Ti (P6/mmm, no. 191), at 8 GPa / GGA-PBEsol / lowest optical phonon frequency at Γ (imaginary shown as negative): 142.5 cm⁻¹ / 300 K lattice-scattering resistivity in the basal plane: 42.71 μΩ·cm / phonon-limited resistivity along the c axis at 300 K: 41.03 μΩ·cm / electron-phonon coupling strength λ: 0.495 / electron mean free path λ (300 K): 3.264 nm; vs measured: Ti (P63/mmc) at ambient pressure: resistivity = 48 μΩ cm (single crystal, along c, 273 K), electron–phonon coupling constant = 0.38 (by McMillan's formula, from Tc and Debye temperature, mu* = 0.13); Ti (α, hexagonal close-packed, P63/mmc) at ambient pressure: resistivity = 45.35 μΩ cm (single crystal, in the basal plane, 298 K)
B2 IrAl, at 6 GPa / r²SCAN / electron-phonon coupling strength λ: 0.093 / electron mean free path λ (300 K): 133.8 nm